Computed values

Crystal  Space group  System  Method  Remark  Result  experimental value
HgRuP₂  #160  -  SevenNet-0 (machine-learned potential)  without LO-TO splitting  highest Γ-point phonon frequency 384 1/cm  -
Sr₂FeNbO₆  #123  -  DFT (PBEsol)  -  net magnetization 0.32 μB/atom  -
TiPtS₄  #12  at 3 GPa  DFT-LDA  -  near-Fermi-level density of states (DOS, window half-width ≈ 0.4 eV) 0.443 states/eV per atom  -
Ta₂Si₃C₅  #156  -  MACE-MPA-0 (machine-learned potential)  -  lowest zone-center optical phonon frequency (negative if imaginary) 27.30 1/cm  -
Sr₂MnFeO₆  #123  +0.75% isotropic strain within the (001) plane  DFT (PBEsol)  -  ε⊥ (normal to the (001) plane) -0.514 %  -
ordered Hf₀.₅Zr₀.₅O₂  #7  -1.5% isotropic strain within the (001) plane  r2SCAN meta-GGA  doubtful  average electron effective mass 2.06 m0  -
Na₁₄Mn₂O₉  #147  -  PBE+U  -  formation energy from the elements -1.56 eV/atom  -
Lu₂RuFeSi₂  #115  -  DFT (PBEsol)  -  near-Fermi-level density of states (DOS, window half-width ≈ 0.2 eV) 0.730 states/eV per atom  -
ordered Ta₀.₂₅Nb₀.₇₅N  #44  -  revPBE  -  formation energy from the elements -1.22 eV/atom  -
Co₆ZrSiGe₅  #187  uniaxial [1-100] strain of +1.5%  DFT (PBEsol)  -  unit-cell edge length a 5.031 angstrom; lattice parameter c 7.634 angstrom; calculated density 8.373 g/cc; nearest-neighbor distance averaged over all atoms 2.402 angstrom; smallest first-neighbour distance of zirconium 2.604 angstrom; longest center-to-vertex distance in the Zr coordination polyhedron 3.174 angstrom  -
Be₃ZnO₄  #121  +1% isotropic strain within the (001) plane  PET-MAD-S 1.6 (machine-learned potential)  -  E_strain 1.284 meV atom⁻¹; ⟨σ∥⟩ (tension positive) 2.568 GPa  -
ordered YSc₀.₅In₀.₅N₂  #12  uniaxial [001] strain of +1.2%  DFT (PBEsol)  without LO-TO splitting  highest Γ-point phonon frequency 565 1/cm  -
ordered Si₀.₅Sn₀.₅  #225  -  GFN1-xTB (tight binding)  -  mean atomic volume 19.6 Å^3/atom  -
Pb₃ZrHf₂O₉  #123  using the Ba₃ZrHf₂O₉ cell parameters  HSE06 hybrid DFT  -  calculated direct band gap 3.494 eV  -
Hf₂V  #164  -2% isotropic strain within the (0001) plane  DFT (PBE)  -  ε⊥ (normal to the (0001) plane) 1.684 %  -
chalcopyrite AgGaSe₂  -  -  CHGNet 0.3.0 (machine-learned potential)  -  mean atomic volume 25.8 Å^3/atom  volume = 24.42 Å³/atom (diffraction)
WS2  -  sheet, +0.8% uniaxial strain in its plane, at right angles to a shortest lattice vector  GLLB-SC  -  calculated direct band gap 2.370 eV  -
GeSb₂S₄  -  two-dimensional (2D) nanosheet  RPBE  doubtful  EA 4.74 eV  -
ordered Sc₀.₈In₀.₂N  #166  +2% biaxial strain in (0001), no Poisson relaxation  WC  -  mh* (harmonic average over directions) 0.582 m0  -
BiFeO3  P4mm  -1.5% biaxial strain in the (001) plane  rev-vdW-DF2  -  net magnetization 0.00 μB/atom  BiFeO3 (perovskite): saturation moment per atom = 0.01 μB (in a saturating field, 5 K, weak ferromagnetism of canted antiferromagnet, epitaxial film, SQUID magnetometry)
Ba₂ZrPbO₆  #225  -  DFT (PBEsol)  -  mean atomic volume 15.0 Å^3/atom  -
ordered Si₀.₅Ge₀.₅O₂  #109  uniaxial [001] strain of -1%  HSE06@PBE  -  calculated VBM–CBM gap 5.14 eV  -
NiAuCu₂Sn₄  #156  -  SCAN  -  near-Fermi-level density of states (DOS, window half-width ≈ 0.2 eV) 0.282 states/eV per atom  -
ordered PtS₀.₅Se₁.₅  #10  -  DFT (PBE)  doubtful: it includes the strain energy of another functional's geometry  formation energy from the elements -0.34 eV/atom  -
NaCl-type HfO  -  using the HfC cell parameters  MACE-MPA-0 (machine-learned potential)  without LO-TO splitting  highest Γ-point phonon frequency 189 1/cm  -
wurtzite BeO  #186  -  PBEsol+D3(BJ)  -  mean atomic volume 6.8 Å^3/atom  volume = 6.90 Å³/atom (diffraction)
ordered Ba₀.₅Ca₀.₅TiO₃  #225  -  r2SCAN+SOC  doubtful: the result may have an error that comes from the set-up or the analysis  mh* (harmonic average over directions) 1.203 m0  -
InScN2  P-4m2  -1% biaxial strain in the (001) plane  DFT (PBEsol)  -  static εr 12.2  -
InB₂N₃  #42  -  r2SCAN meta-GGA  -  calculated direct band gap 3.536 eV  -
AuAgHg2  Fm-3m  -  DFT (PBE)  -  lowest zone-center optical phonon frequency (negative if imaginary) 62.48 1/cm  -
BiSc₅Se₂Te₇  -  two-dimensional (2D) nanosheet  DFT (PBEsol)  doubtful  ionization potential 5.48 eV  -
MoRu₂Co₃  #156  -  MACE-MPA-0 (machine-learned potential)  -  elastic modulus C44 83.19 GPa  -